First-principles data

With r2SCAN, we obtain for a neutral Cu vacancy (site 3 of 4) in Pt2NiCu5 (Pmmm) (32-atom cell) an electronic DOS in a window of about ±0.4 eV centered on the Fermi energy of 0.843 states/eV per atom.

With r2SCAN, we obtain for a neutral Al-on-Ga antisite defect (Al_Ga) (site 3 of 3) in AlGa₈Sc₂ (P4/mmm) (calculated in a cell of 44 atoms) an electronic DOS in a window of about ±0.4 eV centered on the Fermi energy of 0.334 states/eV per atom.

Calculations on a neutral As interstitial in Pa3As4 (I-43d) (28-atom cell) with r²SCAN+rVV10 yield an electronic DOS in a window of about ±0.4 eV centered on the Fermi energy of 1.359 states/eV per atom.

With r²SCAN+D3(BJ), we obtain for C₂SiV₄ (Cmcm) an electronic DOS in a window of about ±0.4 eV centered on the Fermi energy of 0.561 states/eV per atom.

With LDA, we obtain for Ag₂InMg₂ (P4/mbm) (remark: doubtful) an electronic DOS in a window of about ±0.4 eV centered on the Fermi energy of 0.268 states/eV per atom.

With r2SCAN, we obtain for Sc substituting for Nb (8-fold site) in Nb5Si3 (P63/mcm) (1 in 20) an electronic DOS in a window of about ±0.4 eV centered on the Fermi energy of 0.701 states/eV per atom.

With WC, we obtain for Pd on the Cu site (Pd_Cu) in Co₃Cu (P6̄m2) (doped with 25% palladium) an electronic DOS in a window of about ±0.4 eV centered on the Fermi energy of 0.985 states/eV per atom, a spin polarization near EF of -56.98 %, a total spin magnetic moment of the cell of 19.75 Bohr magnetons and a largest atomic spin magnetic moment of 1.781 Bohr magnetons.

With PBEsol, we obtain for Pb substituting for Sn in D019 Ti3Sn (P63/mmc) (16.7% Pb) an electronic DOS in a window of about ±0.4 eV centered on the Fermi energy of 1.222 states/eV per atom.

Calculations on a neutral vacancy on the C sublattice (V_C) (site 1 of 2) in C₃CoS₆Ta₆ (C2/m) (calculated in a cell of 32 atoms) with HSE06 yield an electronic DOS in a window of about ±0.4 eV centered on the Fermi energy of 0.286 states/eV per atom, a spin polarization near EF of -8.52 %, a total spin magnetic moment of the cell of 3.013 Bohr magnetons and a largest atomic spin magnetic moment of 1.931 Bohr magnetons.

Calculations on NbS₂Se₆W₃ (Imm2) with r²SCAN+rVV10 yield an electronic DOS in a window of about ±0.4 eV centered on the Fermi energy of 0.326 states/eV per atom.

Calculations on Ga substituting for Al (site 1 of 2) in Nb12MoAl3 (Pmmm) (1 in 6) with PBEsol yield an electronic DOS in a window of about ±0.4 eV centered on the Fermi energy of 0.993 states/eV per atom.

Calculations on IrRu₈ (I4/mmm) with PBEsol yield an electronic DOS in a window of about ±0.4 eV centered on the Fermi energy of 1.014 states/eV per atom.

With r²SCAN-L, we obtain for Pd6CdGa (P-6m2) an electronic DOS in a window of about ±0.4 eV centered on the Fermi energy of 0.900 states/eV per atom.

With r2SCAN, we obtain for ZrAu2Ga (Fm-3m) an electronic DOS in a window of about ±0.4 eV centered on the Fermi energy of 0.332 states/eV per atom.

Calculations on Y3Cu2In3 (P31m) with r2SCAN yield an electronic DOS in a window of about ±0.4 eV centered on the Fermi energy of 0.596 states/eV per atom.

Calculations on a neutral vacancy on the N sublattice (V_N) in In₂NNi₆ (Fm3̄m) (calculated in a cell of 36 atoms) with r²SCAN+rVV10 (remark: doubtful: the average over energy may be far from the value at the Fermi level itself, and can even change the other way) yield an electronic DOS in a window of about ±0.4 eV centered on the Fermi energy of 0.587 states/eV per atom.

With PBEsol, we obtain for Ce substituting for Ti in TiS (P63/mmc) (1 in 18) an electronic DOS in a window of about ±0.4 eV centered on the Fermi energy of 0.751 states/eV per atom.

With optB88-vdW+SOC, we obtain for Cr on the Al site (Cr_Al) in NiAs-type aluminum arsenide (1/18 substitution) an electronic DOS in a window of about ±0.4 eV centered on the Fermi energy of 0.220 states/eV per atom, a total spin magnetic moment of the cell of 2.831 Bohr magnetons, a largest atomic spin magnetic moment of 2.806 Bohr magnetons and a largest single-atom μ_orb (magnitude) of 0.004 Bohr magnetons.

Calculations on Bi₃SbSn₃ (P1̄) with r2SCAN yield an electronic DOS in a window of about ±0.4 eV centered on the Fermi energy of 0.502 states/eV per atom.

Calculations on a neutral Pd-on-Se antisite defect (Pd_Se) in palladium(II) selenide (PdSe) (R3m) (calculated in a cell of 30 atoms) with PBEsol yield an electronic DOS in a window of about ±0.4 eV centered on the Fermi energy of 0.504 states/eV per atom.

Calculations on Al₆NbTi₅ (Immm) with vdW-DF3-opt2 yield an electronic DOS in a window of about ±0.4 eV centered on the Fermi energy of 0.801 states/eV per atom.

With r2SCAN, we obtain for a neutral Pd-on-Bi antisite defect (Pd_Bi) in Bi₂Pd₄Sr (I4/mcm) (calculated in a cell of 28 atoms) an electronic DOS in a window of about ±0.4 eV centered on the Fermi energy of 0.488 states/eV per atom.

Calculations on SrCa3Ag8Al8 (I4mm) with r2SCAN yield an electronic DOS in a window of about ±0.4 eV centered on the Fermi energy of 0.470 states/eV per atom and an energy of mixing ΔE_mix (reference states: SrAg₂Al₂ and CaAg₂Al₂, both in space group P4/nmm) of 1.008 meV atom⁻¹.

Calculations on a neutral O interstitial defect (Oᵢ) in LaMg₄Sr (F4̄3m) (calculated in a cell of 24 atoms) with WC yield an electronic DOS in a window of about ±0.4 eV centered on the Fermi energy of 0.808 states/eV per atom.

With LDA, we obtain for GeNbTe₄ (Cmc2₁) an electronic DOS in a window of about ±0.4 eV centered on the Fermi energy of 0.448 states/eV per atom.

With LDA, we obtain for rock-salt neptunium antimonide an electronic DOS in a window of about ±0.4 eV centered on the Fermi energy of 3.727 states/eV per atom, a spin polarization near EF of 93.22 % and a largest atomic spin magnetic moment of 3.721 Bohr magnetons. Experimentally, it has an ordered moment of 2.5 μB (polycrystal, for Np).

Calculations on AlGa₃Ir₄ (P4/mmm) with r2SCAN yield an electronic DOS in a window of about ±0.4 eV centered on the Fermi energy of 0.291 states/eV per atom.

With r²SCAN+SOC, we obtain for Zr on the Ta site (Zr_Ta) (site 2 of 4) in AsNb₄P₇Ta₄ (Cm) (1/8 substitution) an electronic DOS in a window of about ±0.4 eV centered on the Fermi energy of 0.305 states/eV per atom.

Calculations on AlNb₂V₃ (P6₃/mmc) with PBEsol yield an electronic DOS in a window of about ±0.4 eV centered on the Fermi energy of 1.060 states/eV per atom, a shear modulus (VRH average) of 56.94 GPa, a modulus of elasticity (Hill average) of 154.8 GPa, a c11 of 252.5 GPa, a c12 of 182.3 GPa and a c13 of 110.9 GPa.

Calculations on HfSe₈SnTa₂ (P2/m) with rVV10 yield an electronic DOS in a window of about ±0.4 eV centered on the Fermi energy of 0.231 states/eV per atom.

With LDA, we obtain for a neutral Hf vacancy (12-fold site) in Hf6PtAl2 (P-62m) (27-atom cell) an electronic DOS in a window of about ±0.4 eV centered on the Fermi energy of 0.931 states/eV per atom.

Calculations on B on the C site (B_C) (site 1 of 5) in C₅Ta₄V₅W (P3m1) (doped with 5% boron) with HSE06 yield an electronic DOS in a window of about ±0.4 eV centered on the Fermi energy of 0.298 states/eV per atom.